First-principles data

β-vanadyl phosphate (Pnma) by r2SCAN with spin–orbit coupling => r2SCAN E<sub>g</sub> w/ SOC 2.03 eV
2H-molybdenum disulfide (P6<sub>3</sub>/mmc) by r2SCAN with spin–orbit coupling => r2SCAN E<sub>g</sub> w/ SOC 1.04 eV
C<sub>10</sub>H<sub>8</sub>FNO<sub>2</sub>S (P-1) by r2SCAN with spin–orbit coupling => r2SCAN E<sub>g</sub> w/ SOC 4.33 eV
Ag<sub>2</sub>ZrTe<sub>3</sub> (silver zirconium telluride) (C2/m) by r2SCAN with spin–orbit coupling => r2SCAN E<sub>g</sub> w/ SOC 0.48 eV
CsK<sub>2</sub>TlBr<sub>6</sub> (cesium potassium thallium bromide) (R3) by r2SCAN with spin–orbit coupling => r2SCAN E<sub>g</sub> w/ SOC 2.14 eV
Ba3ThSe7 (Imm2) by r2SCAN with spin–orbit coupling => r2SCAN E<sub>g</sub> w/ SOC 1.16 eV
K<sub>6</sub>BaO<sub>4</sub> (potassium barium oxide) (P6<sub>3</sub>mc) by r2SCAN with spin–orbit coupling => r2SCAN E<sub>g</sub> w/ SOC 2.27 eV
Tl2SnCl2F2 (I4/mmm) by r2SCAN with spin–orbit coupling => r2SCAN E<sub>g</sub> w/ SOC 1.59 eV
KZn4P3O12 (No. 56) by r2SCAN with spin–orbit coupling => r2SCAN E<sub>g</sub> w/ SOC 4.24 eV
Tl<sub>2</sub>Zn(SO<sub>4</sub>)<sub>2</sub>·6H<sub>2</sub>O (P2<sub>1</sub>/c) by r2SCAN with spin–orbit coupling => r2SCAN E<sub>g</sub> w/ SOC 4.84 eV
Rb<sub>2</sub>Ba<sub>2</sub>UO<sub>6</sub> (rubidium barium uranium oxide) (C2/m) by r2SCAN with spin–orbit coupling => r2SCAN E<sub>g</sub> w/ SOC 2.22 eV
C<sub>7</sub>H<sub>7</sub>N<sub>3</sub>O<sub>3</sub> (Pmn2<sub>1</sub>) by r2SCAN with spin–orbit coupling => r2SCAN E<sub>g</sub> w/ SOC 2.07 eV
C<sub>12</sub>H<sub>11</sub>CuIN<sub>3</sub>O (P-1) by r2SCAN with spin–orbit coupling => r2SCAN E<sub>g</sub> w/ SOC 1.71 eV
BiNaCs2Br6 (No. 225) by r2SCAN with spin–orbit coupling => r2SCAN E<sub>g</sub> w/ SOC 2.72 eV
RbLiMgS<sub>2</sub> (rubidium lithium magnesium sulfide) (I-4m2) by r2SCAN with spin–orbit coupling => r2SCAN E<sub>g</sub> w/ SOC 3.86 eV
CaHfSiO<sub>5</sub> (C2/c) by r2SCAN with spin–orbit coupling => r2SCAN E<sub>g</sub> w/ SOC 5.56 eV
C<sub>9</sub>H<sub>8</sub>N<sub>3</sub>O<sub>5</sub>SV (P2<sub>1</sub>/m) by r2SCAN with spin–orbit coupling => r2SCAN E<sub>g</sub> w/ SOC 0.97 eV
Rb<sub>5</sub>LiO<sub>2</sub>Te (P4/mmm) by r2SCAN with spin–orbit coupling => r2SCAN E<sub>g</sub> w/ SOC 1.16 eV
BaBS<sub>3</sub> (P1) by r2SCAN with spin–orbit coupling => r2SCAN E<sub>g</sub> w/ SOC 2.63 eV
RbSiH<sub>5</sub> (Ima2) by r2SCAN with spin–orbit coupling => r2SCAN E<sub>g</sub> w/ SOC 2.74 eV
RbGeIO<sub>6</sub> (P312) by r2SCAN with spin–orbit coupling => r2SCAN E<sub>g</sub> w/ SOC 3.45 eV
InCuSrP2 (No. 12) by r2SCAN with spin–orbit coupling => r2SCAN E<sub>g</sub> w/ SOC 0.50 eV
Cs<sub>3</sub>Pb<sub>2</sub>(CO<sub>3</sub>)<sub>3</sub>I (C2/m) by r2SCAN with spin–orbit coupling => r2SCAN E<sub>g</sub> w/ SOC 3.44 eV
PtH<sub>2</sub>Br<sub>4</sub> (P-1) by r2SCAN with spin–orbit coupling => r2SCAN E<sub>g</sub> w/ SOC 1.60 eV
W<sub>2</sub>MoTe<sub>2</sub>Se<sub>4</sub> (P3m1) by r2SCAN with spin–orbit coupling => r2SCAN E<sub>g</sub> w/ SOC 0.79 eV
C<sub>11</sub>H<sub>11</sub>N<sub>5</sub>O<sub>4</sub> (P-1) by r2SCAN with spin–orbit coupling => r2SCAN E<sub>g</sub> w/ SOC 2.71 eV
C<sub>3</sub>H<sub>7</sub>NO<sub>2</sub>S (cysteine) (P2<sub>1</sub>/c) by r2SCAN with spin–orbit coupling => r2SCAN E<sub>g</sub> w/ SOC 4.55 eV
Sb<sub>2</sub>SeS<sub>2</sub> (Pnma) by r2SCAN with spin–orbit coupling => r2SCAN E<sub>g</sub> w/ SOC 0.53 eV [expt.: Sb2SeS2 (alloy, Pnma): band gap = 1.42 eV (film, optical transmission)]
PbMg<sub>3</sub>(CO<sub>3</sub>)<sub>4</sub> (R32) by r2SCAN with spin–orbit coupling => r2SCAN E<sub>g</sub> w/ SOC 4.23 eV
C<sub>8</sub>H<sub>4</sub>N<sub>16</sub>O<sub>2</sub> (P2<sub>1</sub>/c) by r2SCAN with spin–orbit coupling => r2SCAN E<sub>g</sub> w/ SOC 1.58 eV
CsRbSr<sub>2</sub>As<sub>2</sub> (cesium rubidium strontium arsenide) (P4mm) by r2SCAN with spin–orbit coupling => r2SCAN E<sub>g</sub> w/ SOC 1.33 eV
C10H8CdClN3O2 (P-1) by r2SCAN with spin–orbit coupling => r2SCAN E<sub>g</sub> w/ SOC 3.03 eV